Simulation summary

Task: estimate the LAK result for rhombohedral WVCS in No. 160.
Answer: theoretical bandgap 0.00 eV

Task: estimate the DFT (PBE) result for 2H-SiC in No. 186.
Answer: theoretical bandgap 2.30 eV
As measured, it has a band gap of 3.3 eV (2H, 298 K, indirect, approximate).

Task: estimate the HSE03 result for orthorhombic TiO2 in No. 62.
Answer: theoretical bandgap 4.40 eV
As measured, TiO2 (phase not stated) has a band gap of 2.9 eV.

Task: estimate the WC result for ZB GaAs (under uniaxial strain of -1.2% in the [110] direction).
Answer: theoretical bandgap 0.33 eV
In experiments on unstrained GaAs (F-43m), the band gap is 1.43 eV (bulk).

Task: estimate the HSE06@PBE result for BAlP2 in P-4m2.
Answer: theoretical bandgap 1.30 eV

Q: What does DFT (LDA) give for tetragonal GaBP2 in No. 115 (under biaxial strain of -0.5% in the (001) plane)?
A: The theoretical bandgap is 0.26 eV.

Q: What does DFT (PBEsol) give for rhombohedral MoSiC2 in No. 160?
A: The theoretical bandgap is 0.00 eV.

Task: estimate the GW (G₀W₀@PBE) result for B3 AlSb.
Answer: theoretical bandgap 1.75 eV
In the lab, it shows a band gap of 1.65 eV (300 K).

Task: estimate the DFT (r2SCAN) result for wurtzite AlN in P63mc (at 5 GPa).
Answer: theoretical bandgap 4.87 eV
Measurements on AlN (wurtzite, P63mc) at ambient pressure find a band gap of 6.2 eV (298 K).

Task: estimate the DFT (r2SCAN) result for γ-CuTi in No. 129 (at 3 GPa).
Answer: theoretical bandgap 0.00 eV

Task: estimate the HSE06@PBE result for rhombohedral B2AsSb in No. 160 (at 8 GPa).
Answer: theoretical bandgap 1.16 eV

Task: estimate the DFT (PBE) result for cubic AlAgRuPt in No. 216.
Answer: theoretical bandgap 0.00 eV

Q: What does GW (G₀W₀@PBE) give for rutile SnO2 (under biaxial strain of +4.5% in the (001) plane)?
A: The theoretical bandgap is 1.81 eV.
Experimentally, SnO2 (P42/mnm) has a band gap of 3.5 eV (n-type electrode).

Q: What does DFT (PBE) give for rock-salt LiCl in No. 225?
A: The theoretical bandgap is 6.26 eV.
In experiments on it, the band gap is 9.4 eV (rock salt, mostly low-temperature values).

Task: estimate the DFT (PBE) result for GaAlAs2 in R-3m.
Answer: theoretical bandgap 0.00 eV

Q: What does GW (G₀W₀@PBE) give for cubic TaKO3?
A: The theoretical bandgap is 3.39 eV.
Experiment gives TaKO3 (Pm-3m) a band gap of 3.5 eV (powder, diffuse reflectance).

Task: estimate the PBE+D3 result for hexagonal Cs3Sb in No. 194 (remark: doubtful: the gap is so narrow that the bands may be crossed or inverted).
Answer: theoretical bandgap 0.06 eV
As measured, Cs3Sb (phase not stated) has a band gap of 1.6 eV (direct).

Task: estimate the SCAN result for rhombohedral perovskite AlLaO3 (at 6 GPa).
Answer: theoretical bandgap 4.44 eV
As measured, AlLaO3 (perovskite, R-3c) at ambient pressure has a band gap of 5.6 eV.

Task: estimate the HSE06@PBE result for zinc-blende BP in No. 216 (at 20 GPa).
Answer: theoretical bandgap 1.82 eV
Experimentally, BP (F-43m) at ambient pressure has a band gap of 2.0 eV (298 K).

Q: What does HSE06@PBE give for cubic perovskite ZnKF3?
A: The theoretical bandgap is 6.32 eV.

Task: estimate the AM05 result for antifluorite Li2Se in Fm-3m.
Answer: theoretical bandgap 2.94 eV

Q: What does LAK give for tetragonal Sn2Si in No. 141?
A: The theoretical bandgap is 0.00 eV.

Task: estimate the DFT (LDA) result for tetragonal SnSi3 in No. 115 (with the lattice vectors of GeSi3).
Answer: theoretical bandgap 0.00 eV

Q: What does AM05 give for tetragonal Cd2SSe in No. 115 (under uniaxial strain of +2% in the [001] direction)?
A: The theoretical bandgap is 0.68 eV.